Calculated properties

| crystal | space group | functional | average volume per atom [A^3/atom] | experiment |
|---|---|---|---|---|
| Fe5PtPdNi | Imma | EAM (force field) | 12.2 | - |
| α-quartz SiO2 | P3121 | non-SCC DFTB (tight binding) | 12.3 | volume 13.03 Å³/atom (diffraction) |